DFT results

crystal	space group	functional	ρ(300 K) [μΩ-cm]	lab value
YFeCo$_3$B	P6/mmm	PBEsol	140.0	-
SrAlSi	P$\bar{6}$m2	r2SCAN	51.0	-
HfMn2Si2	I4/mmm	PBEsol	15.0	-
B2 HfRu	-	PBEsol + SOC	5.8	-
Sc4GeSe3	I4/mmm	r2SCAN	24.0	-
MgZn2-type ZrTc$_2$	-	r2SCAN	89.0	-
CrRh$_2$Se$_4$	C2/m	PBEsol	160.0	resistivity = 1000 μΩ cm (Cr3S4 type, 298 K)
Ca$_2$Ni$_2$Zn$_3$	C2/m	r2SCAN	18.0	-
CoNiSi$_4$	R$\bar{3}$m	r2SCAN	6.4	-
Ho$_3$Pd$_4$Ge$_4$	Immm	r2SCAN	74.0	-
Tb$_3$SiBr$_3$	I4$_1$32	r2SCAN	88.0	-
PdTeI	P4$_2$/mmc	PBEsol + SOC	45.0	-
A15 Mo$_3$Os	Pm$\bar{3}$n	r2SCAN	65.0	-
Ti$_6$Pd$_7$Al$_{16}$	Fm$\bar{3}$m	r2SCAN	81.0	-
Ni2SbTe2	P63/mmc	PBEsol + SOC	21.0	-
α-PdBi$_2$	-	r2SCAN	29.0	-
Fe$_2$MnGa	P4/mmm	PBEsol	21.0	-
DyPt₂Si	Pnma	r2SCAN	68.0	-
AlTi$_3$N$_2$	P6$_3$/mmc	r2SCAN	64.0	-
HfCu2P2	P-3m1	PBEsol + SOC	20.0	-
Hf$_3$N	P6$_3$22	PBEsol + SOC	59.0	-
CeRh$_3$	Pm$\bar{3}$m	PBEsol + SOC	12.0	-
Pd$_5$SnSi	P4/mmm	r2SCAN	13.0	-
Cu$_3$Al	Pmmn	r2SCAN	4.4	-
Pt$_2$Ge	I4/mmm	r2SCAN	5.9	-
CaAg$_2$Ge$_2$	I4/mmm	r2SCAN	12.0	-
ScPtGe	Pnma	PBEsol + SOC	40.0	-
Ta2Te3	C2/m	PBEsol + SOC	170.0	-
Ta$_2$GaC MAX phase	P6$_3$/mmc	r2SCAN	19.0	-
NiCu$_3$	Pmmm	r2SCAN	2.9	Cu0.75Ni0.25 (alloy, Fm-3m): resistivity = 30.6 μΩ cm (polycrystal, 293 K, annealed, nominal composition)
B20 PtAl	-	PBEsol + SOC	31.0	resistivity = 51 μΩ cm (cubic chiral B20 (FeSi type), single crystal, 300 K, electrical transport)
Nb$_2$Te	P4/nmm	r2SCAN	180.0	-